Computed values

At the DFT (LDA) level, Fe3 Ni1 Pt2 (space group P4/mmm) (remark: not the ground state) shows a theoretical E_gap of 0.0 eV. At the DFT (r2SCAN) level, Hf2 O9 Pb3 Sn1 (space group P3m1) (remark: doubtful: it includes the strain energy of another functional's geometry) shows an E_form of -2.5 eV per atom. According to optB88-vdW, SbSeS (space group C2/m) has a volume of 26 Å³ per atom. At the MACE-MPA-0+D3(BJ) (machine-learned potential) level, thortveitite-type Cd2As2O7 (space group C2/m) shows an E_form of -1.4 eV per atom. According to DFT-PBE, F4 In1 Mn1 (space group P-43m) (remark: not the ground state) has a theoretical E_gap of 0.0 eV. According to DFT-PBEsol, Al2 Cu1 Ru1 (space group P4/mmm) ((100)-plane biaxial strain: -2%) (remark: without LO-TO splitting) has a maximum zone-center phonon frequency (no LO-TO splitting) of 444 1/cm. According to DFT-PBEsol, As2 In3 P1 (space group Imm2) has an a-axis length of 4.258 Å, a b-axis length of 12.78 Å, a c lattice constant of 6.015 Å, a crystal density of 5.331 g/cc and an average nearest-neighbor distance ⟨dNN⟩ of 2.579 Å. At the DFT-PBEsol level, wurtzite SiGe (space group P63mc) (-2.4% biaxial strain in the (0001) plane) shows an a-axis length of 3.807 Å, a c lattice constant of 6.491 Å, a crystal density of 4.106 g/cc, an average nearest-neighbor distance ⟨dNN⟩ of 2.355 Å, a minimum first-shell coordination distance d_min of Ge of 2.355 Å and a longest Ge–neighbour distance in the first coordination sphere of 2.399 Å. According to PBE+D3(BJ), ε-GaTe (space group P-6m2) (remark: without LO-TO splitting) has a maximum zone-center phonon frequency (no LO-TO splitting) of 286 1/cm. Experimentally, GaTe (monoclinic, C2/m) has a highest zone-centre phonon of 283.8 cm⁻¹ (angle-resolved polarized Raman). According to PBE+U, Gd1 Li1 O2 (space group Pnma) has a volume of 13 Å³ per atom. At the PET-OMat-S (machine-learned potential) level, Ba1 Fe2 O6 Zr1 (space group P4/mmm) shows a volume of 12 Å³ per atom. According to r2SCAN+rVV10, GaIn2SbAs2 (space group I-4m2) (remark: doubtful: it includes the strain energy of another functional's geometry) has an E_form of -0.3 eV per atom.